DFT results

r2SCAN gives YLi3Sb2 [P-3m1] (spin polarization neglected) a bulk modulus of 47 GPa. r2SCAN gives MoNb2Ge2 [P4/mbm] (spin polarization neglected) a volume of 16 Å³/atom. an independent-particle absorption spectrum (r2SCAN, shifted to HSE06's gap) gives cadmium metatitanate (CdTiO3) [R3c] (gap: HSE06, wavelength: 589, thickness: 500) a Abbe number of 20.8. r2SCAN gives CZGeSe (Cu2ZnGeSe4) [I-4] a Debye mean of the sound speeds of 2.60 km/s, a highest sound speed in any direction of 4.73 km/s, a lowest sound speed in any direction of 1.85 km/s, an acoustic impedance of a polycrystal of 24.6 MRayl and a least lattice thermal conductivity at 300 K by Cahill's model of 0.61 W/(m K). HSE06 gives MgGeB2O6 [C2/c] a computed band gap of 6.3 eV. PBE gives PbCs2F6 [P-3m1] a density of 5.02 g/cm³, an energy above competing phases of -86 meV/atom and a cohesive energy of 3.69 eV/atom. r2SCAN gives Pd2InGa [Fm-3m] a magnetic moment of 0.0 μB/atom. HSEsol predicts that K2BrCl [Cm] has a computed band gap of 5.8 eV. PBE predicts that AlTi3N [Pm-3m] has a magnetic moment of 0.0 μB/atom. r2SCAN gives VTeS [C2/m] (remark: the magnetic order is undecided) a largest atomic moment of 1.37 μB, a magnetisation of 0.23 T, a size of the spin polarisation at Fermi level of 70 % and a lead of parallel spins over the best other order of 1 meV per magnetic atom. r2SCAN+rVV10 gives SnGaPd4Ba2 [P2/m] a formation energy of -0.7 eV/atom. PBE gives Cs2Be3S4 [C222] a volume of 22 Å³/atom. DD-RSH-CAM predicts that beryllium carbonate (BeCO3) [Ama2] has a computed band gap of 11.4 eV. PBE gives W3Sc2C5 [P63/mmc] a volume of 11 Å³/atom. r2SCAN+rVV10 with independent particles and HSE06's gap predicts that NaAs2F7 [Imm2] (gap: HSE06, wavelength: 589, thickness: 500) has an electronic permittivity by independent particles of 2.54. PBE gives SmRh3 [R-3m] a density of 10.69 g/cm³, an energy above competing phases of 5 meV/atom and a states at Fermi level of 1.04 per eV per atom. HSE06 gives potassium calcium fluorocarbonate (KCa(CO3)F) [P-6m2] a computed least direct gap of 6.09 eV, a density of 2.59 g/cm³ and an energy above competing phases of -7 meV/atom. HSE06 predicts that Hg3SCl2 [P-1] has a computed least direct gap of 3.00 eV. r2SCAN gives GaVRu2 [R-3m] (spin polarization neglected) a computed least direct gap of 0.41 eV. HSE06 predicts that Rb5I3BrCl [R3m] has a computed least direct gap of 4.87 eV. HSE06+D3 gives Pt2GeS6 [P-31m] a magnetic moment of 0.0 μB/atom. HSE06 predicts that V2BeO6 [P43212] has a computed least direct gap of 4.22 eV. r2SCAN+rVV10 predicts that CrCs2SiN4 [F-43m] has a magnetic moment of 0.0 μB/atom. Experiment gives Cu2BaSe2 (Pnma) a band gap of 1.63 eV (diffuse reflectance). HSE06 gives Cu2BaSe2 [I4/mmm] a computed least direct gap of 1.19 eV.